Calculated properties

HSE06 hybrid DFT predicts that BiCa4Te2Br (I4/mmm) (at 2 GPa) has a lattice constant a of 6.247 Å, a cell parameter along the c axis of 12.61 Å, a D_calc of 4.753 g/cm^3, an average distance from each atom to its closest neighbor of 3.105 Å, a d_min(Br–first shell) of 3.123 Å and a longest Br bond length in the first coordination shell of 3.233 Å. r2SCAN meta-GGA gives BiF3 (Cmcm) a lattice constant a of 3.819 Å, a cell length b of 7.866 Å, a cell parameter along the c axis of 7.248 Å, a D_calc of 8.114 g/cm^3, an average distance from each atom to its closest neighbor of 2.305 Å and an average distance from Bi to its 9 nearest neighbors of 2.424 Å. Experiment gives BiF3 (phase not stated) a density of 8.3 g/cm³. r2SCAN meta-GGA predicts that RhNaF6 (R-3) has a lattice constant a of 5.143 Å, a cell parameter along the c axis of 14.72 Å, a D_calc of 3.545 g/cm^3, an average distance from each atom to its closest neighbor of 1.919 Å, a d_min(Rh–first shell) of 1.867 Å and a longest Rh bond length in the first coordination shell of 1.867 Å. Experiment gives RhNaF6 (R-3) a = 5.24, c = 14.62 Å (powder XRD). HSE06+D3 predicts that LiI (P-3m1) (+1% uniaxial strain along [1-100]) has a lattice constant a of 4.637 Å, a cell parameter along the c axis of 7.053 Å, a D_calc of 3.412 g/cm^3, an average distance from each atom to its closest neighbor of 2.737 Å, a d_min(I–first shell) of 2.737 Å and a longest I bond length in the first coordination shell of 2.817 Å. Experiment gives unstrained LiI (Fm-3m) a density of 4.08 g/cm³ (theoretical density).